Calculated properties

Crystal, Symmetry, System, Theory, Remark, Result, lab value
Sr₂ZrVO₆, P4/mmm, -, DFT (PBE), -, lowest optical phonon frequency at Γ (imaginary shown as negative) -209.6 cm⁻¹, -
ordered Ge₁.₅Sn₁.₅N₄, P6̄, -, SevenNet-0 (machine-learned potential), -, lowest optical phonon frequency at Γ (imaginary shown as negative) -61.90 cm⁻¹, -
CdGeBr6, R3, -, PET-OMAD-S+D3(BJ) (machine-learned potential), -, lowest optical phonon frequency at Γ (imaginary shown as negative) 45.92 cm⁻¹, -
Sr2NbPbO6, P4/mmm, -, MACE-MPA-0 (machine-learned potential), -, lowest optical phonon frequency at Γ (imaginary shown as negative) -213.3 cm⁻¹, -
ordered Sn₀.₁Si₀.₉, I4̄m2, -0.5% [001] uniaxial strain, GFN1-xTB (tight binding), -, lowest optical phonon frequency at Γ (imaginary shown as negative) 53.36 cm⁻¹, -
zincblende cadmium telluride, -, biaxially strained by -3% in the (001) plane, SevenNet-0 (machine-learned potential), -, lowest optical phonon frequency at Γ (imaginary shown as negative) 129.6 cm⁻¹, -
β-MoGe2, I4/mmm, -, DFT (PBE), -, lowest optical phonon frequency at Γ (imaginary shown as negative) 184.2 cm⁻¹, -
CuAu-ordered AlGaN2, P-4m2, -, DFT-LDA, -, lowest optical phonon frequency at Γ (imaginary shown as negative) 258.3 cm⁻¹; mean electronic dielectric constant ε∞ 5.076, "Al0.5Ga0.5N (alloy, P63mc): electronic permittivity = 4.4 (film, in the basal plane, infrared ellipsometry)"
CdSiN2, R3m, +1% biaxial strain in the (0001) plane, PET-MAD-S 1.6 (machine-learned potential), -, lowest optical phonon frequency at Γ (imaginary shown as negative) 127.8 cm⁻¹, -
TiTaAg₂, P2/m, -, EAM (force field), -, lowest optical phonon frequency at Γ (imaginary shown as negative) -27.57 cm⁻¹, -
ordered CdSe₀.₅Te₀.₅, P4̄m2, "(001) in-plane biaxial strain of +3%, no out-of-plane cell relaxation", DFT (PBEsol), -, lowest optical phonon frequency at Γ (imaginary shown as negative) 44.31 cm⁻¹, -
Sb₂Se₂Te, -, isolated sheet, DFT (PBE), -, lowest optical phonon frequency at Γ (imaginary shown as negative) 51.24 cm⁻¹, -
HfPtSi, F-43m, on the lattice of TiPtSi, MACE-MPA-0 (machine-learned potential), -, lowest optical phonon frequency at Γ (imaginary shown as negative) 213.4 cm⁻¹, -
Hf5S8Se2, P-3m1, -, PET-OMat-S+D3(BJ) (machine-learned potential), -, lowest optical phonon frequency at Γ (imaginary shown as negative) 15.48 cm⁻¹, -
rutile-type silica, -, strained +1.5% in shear between [110] and [001], DFT (PBEsol), "doubtful: differences from other cells or methods may come from unequal k-meshes, smearings or other settings", lowest optical phonon frequency at Γ (imaginary shown as negative) 217.2 cm⁻¹, -
Gd₂TiN₃, Immm, -, SevenNet-0 (machine-learned potential), -, lowest optical phonon frequency at Γ (imaginary shown as negative) -277.5 cm⁻¹, -
HfZr₂SiN₄, Pmm2, -, SevenNet-l3i5 (machine-learned potential), -, lowest optical phonon frequency at Γ (imaginary shown as negative) -280.5 cm⁻¹, -
MgLu2O4, I4/mmm, at 1.5 GPa, DFT (PBE), doubtful, lowest optical phonon frequency at Γ (imaginary shown as negative) -170.4 cm⁻¹, -
Cu3TeS3Cl, R3m, -1.6% biaxial strain in the (10-10) plane, DFT (PBE), -, lowest optical phonon frequency at Γ (imaginary shown as negative) 53.27 cm⁻¹, -
Fe₃Pt₄Ni₅, Amm2, -, EAM (force field), -, lowest optical phonon frequency at Γ (imaginary shown as negative) 47.71 cm⁻¹, -
ordered Ge₁.₅Si₁.₅N₄, R3, -, PET-OMat-S+D3(BJ) (machine-learned potential), -, lowest optical phonon frequency at Γ (imaginary shown as negative) 167.4 cm⁻¹, -
GeSe, -, sheet, DFT (PBE), -, lowest optical phonon frequency at Γ (imaginary shown as negative) 73.76 cm⁻¹, -
C54 titanium disilicide, -, under 3 GPa, DFT (PBEsol), -, lowest optical phonon frequency at Γ (imaginary shown as negative) 193.7 cm⁻¹, -
SnSiC2, P63mc, -, PET-OMat-S+D3(BJ) (machine-learned potential), -, lowest optical phonon frequency at Γ (imaginary shown as negative) 85.55 cm⁻¹, -